{"formula": "CdCl2-type cobalt chloride", "xc": "DFT-HSE06", "average volume per atom [Å³ per atom]": 24, "experiment": "volume = 21.09 Å³/atom (diffraction)"}
{"formula": "sodium beta-alumina", "sg": "P6_3/mmc", "xc": "vdW-DF3-opt2", "length of lattice vector a [Å]": 5.625, "c-axis lattice parameter [Å]": 22.680, "experiment": "a = 5.596, c = 22.526 Å (diffraction)"}
{"formula": "cubic cesium hexabromostannate", "xc": "optB86b-vdW", "formation energy from the elements [eV per atom]": -1.3}
{"formula": "rock-salt MgS", "sg": "Fm-3m", "xc": "DFT-HSE06", "formation energy from the elements [eV per atom]": -1.6, "experiment": "formation enthalpy = -348 kJ/mol, or -1.8 eV/atom (niningerite, 298.15 K)"}
{"formula": "orthorhombic strontium plumbate", "case": "single point on the r2SCAN geometry", "xc": "DD-r2SCANH with spin-orbit coupling", "computed direct band gap [eV]": 1.78, "experiment": "band gap = 1.76 eV (optical)"}
{"formula": "huntite-type gadolinium iron borate", "xc": "PBE+U", "C33 [GPa]": 189, "C44 [GPa]": 43.1, "C66 [GPa]": 65.7}
{"formula": "YbAs", "sg": "Fm-3m", "xc": "DFT-r2SCAN", "crystal cohesive energy [eV per atom]": 3.87}
{"formula": "Dy4GaSbS9", "sg": "Aea2", "xc": "DFT-r2SCAN", "remark": "4f levels left out", "computed E_gap [eV]": 2.6, "experiment": "band gap = 2.58 eV (orthorhombic)"}
{"formula": "HfRh", "sg": "Pm-3m", "xc": "SCAN", "average volume per atom [Å³ per atom]": 17, "experiment": "volume = 16.80 Å³/atom (diffraction)"}
{"formula": "hexagonal chromium disilicide", "xc": "vdW-DF3-opt2", "length of lattice vector a [Å]": 4.396, "c-axis lattice parameter [Å]": 6.344, "experiment": "a = 4.428, c = 6.363 Å (hexagonal)"}
{"formula": "CsCuZrS3", "sg": "Cmcm", "case": "single point on the r2SCAN geometry", "xc": "PBEsol-1/2", "computed direct band gap [eV]": 2.11, "experiment": "band gap = 1.42 eV (diffuse reflectance)"}
{"formula": "rock-salt titanium nitride", "xc": "revPBE+D3", "remark": "the same as without the splitting, since it is a metal in revPBE+D3", "NAC-corrected ω_max at Γ [cm-1]": 556}
{"formula": "C15 ZrV2", "sg": "Fd-3m", "xc": "optB88-vdW", "spin contribution to the V magnetic moment [μB]": 0.00}
{"formula": "klockmannite copper(II) selenide", "xc": "rev-vdW-DF2", "formation energy from the elements [eV per atom]": -0.1, "experiment": "formation enthalpy = -39.6 kJ/mol (at 298 K, by calorimetry)"}
{"formula": "lithium orthoborate", "sg": "P2_1/c", "xc": "revPBE+D3", "remark": "of the electrons alone, at long wavelengths", "refractive index": 1.63, "birefringence Δn": 0.0752}
{"formula": "filled skutterudite LaRu4P12", "xc": "AM05", "isotropic shear modulus [GPa]": 106, "Young's modulus (isotropic average) [GPa]": 266, "isotropic Poisson ratio ν": 0.256, "C11 [GPa]": 319, "C12 [GPa]": 112, "C13 [GPa]": 112}
{"formula": "rock-salt ytterbium telluride", "xc": "HSE06+D3", "computed direct band gap [eV]": 1.44}
{"formula": "orthorhombic CsPbBr3", "sg": "Pnma", "case": "on the r2SCAN+rVV10 structure", "xc": "mBJ", "computed direct band gap [eV]": 2.89}
{"formula": "sellaite (magnesium fluoride)", "case": "single point on the r2SCAN geometry", "xc": "CAM-B3LYP", "computed E_gap [eV]": 12.8, "experiment": "band gap = 12.2 eV"}
{"formula": "ZnSc2S4", "sg": "Fd-3m", "xc": "DFT-r2SCAN", "length of lattice vector a [Å]": 10.491, "experiment": "a = 10.491 Å (powder XRD)"}
{"formula": "K2FeGe3Se8", "sg": "P2_1", "xc": "optB86b-vdW", "length of lattice vector a [Å]": 7.407, "unit-cell edge length b [Å]": 12.160, "c-axis lattice parameter [Å]": 17.578, "β [degrees]": 96.50}
{"formula": "Th7Rh3", "sg": "P6_3mc", "xc": "LAK", "magnetic moment [μB/atom]": 0.1}
{"formula": "heptachromium tricarbide", "sg": "Pnma", "xc": "B3LYP", "spin contribution to the Cr magnetic moment [μB]": 2.88}
{"formula": "triclinic copper tungstate", "xc": "optB86b-vdW, Reuss's bound, as under hydrostatic pressure", "bulk modulus [GPa]": 82, "experiment": "bulk modulus = 139 GPa (triclinic cuproscheelite, high-pressure powder x-ray diffraction)"}
{"formula": "cotunnite-type lead bromide", "xc": "LAK", "length of lattice vector a [Å]": 8.300, "unit-cell edge length b [Å]": 4.833, "c-axis lattice parameter [Å]": 9.915, "experiment": "a = 8.059, b = 4.732, c = 9.54 Å (diffraction, on the paper's own axes)"}
{"formula": "CrB-type yttrium monosilicide", "xc": "LAK", "length of lattice vector a [Å]": 4.314, "unit-cell edge length b [Å]": 10.617, "c-axis lattice parameter [Å]": 3.850, "experiment": "a = 4.25 Å (on the paper's own axes)"}
{"formula": "Re2C", "sg": "P63/mmc", "xc": "DFT-PBE", "isotropic shear modulus [GPa]": 266, "Young's modulus (isotropic average) [GPa]": 654, "isotropic Poisson ratio ν": 0.229, "C11 [GPa]": 726, "C12 [GPa]": 222, "C13 [GPa]": 201}
{"formula": "cubic CoSe2", "sg": "Pa-3", "xc": "rev-vdW-DF2", "longitudinal wave velocity v_l [km s⁻¹]": 5.15, "transverse elastic wave velocity [km s⁻¹]": 3.10, "T_D [K]": 402, "experiment": "Debye temperature = 345 K (calorimetric, low-temperature specific heat)"}
{"formula": "CdSiO3", "sg": "P21/c", "xc": "HSEsol", "length of lattice vector a [Å]": 6.926, "unit-cell edge length b [Å]": 7.229, "c-axis lattice parameter [Å]": 14.973, "β [degrees]": 94.95, "experiment": "a = 6.946, b = 7.256, c = 15.07 Å (on the paper's own axes)"}
{"formula": "Ba2CoWO6", "sg": "Fm-3m", "xc": "DFT-HSE06", "length of lattice vector a [Å]": 8.107, "experiment": "a = 8.103 Å (diffraction)"}
{"formula": "orthoferrite SmFeO3", "xc": "revPBE+D3", "formation energy from the elements [eV per atom]": -2.4, "experiment": "formation enthalpy = -1367 kJ/mol (compiled experimental thermochemistry)"}
{"formula": "CsCl-type YRh", "xc": "revPBE+D3", "average volume per atom [Å³ per atom]": 19, "experiment": "volume = 19.77 Å³/atom (diffraction)"}